DFT results

PdSnTe4 in C2/m (lattice parameters set to PdSnSe4 values) was studied in rVV10 (remark: without LO-TO splitting), where its highest Γ-point phonon frequency equals 207 1/cm. In4GaAsBi4 in Imm2 was studied in r2SCAN, where its minimum optical phonon frequency ω_min at the Γ point (imaginary modes negative) equals 21.85 1/cm. HgAsAlSeTe3 in P1 was studied in HSE06 (remark: without LO-TO splitting), where its highest Γ-point phonon frequency equals 401 1/cm. Measurements on MgGa2Se4 (defect chalcopyrite-like, tetragonal, I-4) find a band gap of 2.96 eV (powder, 300 K, UV-Vis-NIR diffuse reflectance). Within r²SCAN+D3(BJ), MgGa2Se4 in I-42m is found to have a theoretical band-gap energy of 1.68 eV. Within PBEsol, AgNi2VS4 in P-42m is found to have a near-Fermi-level density of states (DOS, window half-width ≈ 0.2 eV) of 0.803 states/eV per atom, a spin polarisation of the electronic states near the Fermi level of -45.70 %, a G_VRH of 15.69 GPa, an E_Hill of 42.29 GPa, an elastic stiffness c11 of 99.94 GPa and an elastic stiffness c12 of 20.55 GPa. Within MACE-MPA-0 (machine-learned potential), CdHg2BeTe4 in I-4 (remark: without LO-TO splitting) is found to have a highest Γ-point phonon frequency of 422 1/cm. Within SOGGA, ZnHg2Te3 in I-4m2 is found to have a bulk modulus B0 of 46 GPa. Within PET-OMat-S (machine-learned potential), CrNb2CN2 in Immm ((010) biaxial strain, ε = -3%) is found to have a volume per atom of 10.1 Å^3/atom. Within SevenNet-l3i5 (machine-learned potential), TiIrNiZn in I-4m2 is found to have a minimum optical phonon frequency ω_min at the Γ point (imaginary modes negative) of 109.4 1/cm. MnCo in Pm-3m ((110) biaxial strain, ε = +3.6%) was studied in PBEsol+DMFT, where its theoretical band-gap energy equals 0.00 eV. Ti2Mo in I4/mmm was studied in PET-OMat-S (machine-learned potential), where its volume per atom equals 16.6 Å^3/atom. ordered In0.25Ga0.25Al0.5Sb in Cm was studied in r²SCAN+D3(BJ) (remark: doubtful: it includes the strain energy of another functional's geometry), where its formation energy per atom equals -0.21 eV per atom.